ScSe [No. 187] / PET-OMAD-S (machine-learned potential) / cell volume per atom 19.8 Å³ per atom; vs lab value: ScSe (Fm-3m): volume = 20.09 Å³/atom (diffraction)